crystal	space group	case	theory	remark	result	experiment
palladium nickel germanide PdNiGe2	P2_1/m, no. 11	(010) face, 7.0 Å thin film	PBE	-	calculated band gap Eg 0.0 eV	-
thiospinel ZnCo2S4	-	neutral Co self-interstitial, 28-site supercell	revPBE	doubtful: the moment doesn't fit the electron count, so bands are partly filled on this k-mesh	total spin moment ms of the cell 0.627 μB; max. atomic spin moment ms 0.366 μB	-
Al1 In3 P3 Sb1	Amm2, no. 38	neutral Al-on-Sb antisite defect, 32-atom cell, μi = μi(pure element)	PBE	-	formation energy 2.2 eV	-
t-zirconium dioxide	-	(100) face, 7.2 Å thin film	HSE06@PBE	-	calculated band gap Eg 5.3 eV	bulk ZrO2 (tetragonal, P42/nmc): band gap = 5.8 eV
B2 HfRu	-	-	revPBE	-	electronic density of states near the Fermi level (within about 0.2 eV) 0.225 states/eV per atom; average band velocity magnitude at EF 7.356 10⁵ m/s	-
molybdenum	-	(110) face, 11.2 Å thin film	r2SCAN	-	work function 4.5 eV	work function = 4.95 eV ((110) face)
alpha-BiBO	-	neutral interstitial F atom, 30-site supercell	PBE	doubtful: the moment doesn't fit the electron count, so bands are partly filled on this k-mesh	total spin moment ms of the cell 0.556 μB; max. atomic spin moment ms 0.177 μB	-
Mo2 Nb2 S5 Se3	P3m1, no. 156	substitutional Sb on the Se site (site 3 of 3), 16.7% Sb-doped	PBE+D3(BJ)	-	electronic density of states near the Fermi level (within about 0.4 eV) 0.368 states/eV per atom	-
indium gallium oxide InGa3O6	R3, no. 146	neutral Ga vacancy defect (site 1 of 3), 40-site supercell	PBE	-	average displacement of first-nearest-neighbor atoms away from the defect site 0.228 angstrom; maximum atomic displacement in the host lattice 0.387 angstrom	-
zirconium hafnium oxide ZrHfO4	P2_1/m, no. 11	(010) face, 6.9 Å thin film	PBEsol	-	surface energy 1.4 J m-2	-
lithium osmate	R-3c, no. 167	-	MACE-MPA-0 (machine-learned potential)	-	ΔEf -1.5 eV atom⁻¹	-
InAlPSb	R3m	Se substituting for P, 1 in 7	PBEsol	-	energy of substitution 0.1 eV	-